Calculated properties

monoclinic Mo3 W4 (C2/m) by EAM (force field) -> volume per atom 15.9 A^3/atom
orthorhombic Mg2 O3 Zn1 (Immm) by DFT-PBE -> volume per atom 9.8 A^3/atom
trigonal C1 Ti1 (P3m1), P = 4.5 GPa by PET-MAD-S 1.6 (machine-learned potential) -> volume per atom 11.1 A^3/atom; vs lab value: C1 Ti1 (Fm-3m) at ambient pressure: volume 10.13 Å³/atom (diffraction)
tetragonal Al1 Ti1 (P4/nmm), uniaxially strained by +3% along [110] by PET-MAD-S 1.6 (machine-learned potential) (remark: doubtful: it relaxed to a cell whose proportions differ from the given one's by over 8%) -> volume per atom 16.6 A^3/atom
low quartz (SiO<sub>2</sub>), biaxially strained by -1% in the (0001) plane by PBE+D4 -> volume per atom 12.4 A^3/atom; vs lab value: unstrained SiO2 (P3221): volume 12.55 Å³/atom (diffraction)
BaSiN2 (Cmce), +2% uniaxial strain along [010] by DFT-PBE -> volume per atom 15.9 A^3/atom; vs lab value: unstrained BaSiN2 (Cmce): volume 15.09 Å³/atom (150 K, diffraction)
monoclinic In<sub>2</sub>Ge<sub>2</sub>O<sub>7</sub>, P = 10 GPa by PET-OMAD-S (machine-learned potential) -> volume per atom 12.1 A^3/atom; vs lab value: In2Ge2O7 (C2/m) at ambient pressure: volume 12.54 Å³/atom (diffraction)
antifluorite Na2S (Fm-3m), +1.6% biaxial strain in the (001) plane by RPBE -> volume per atom 25.8 A^3/atom; vs lab value: unstrained Na2S (Fm-3m): volume 23.39 Å³/atom (diffraction)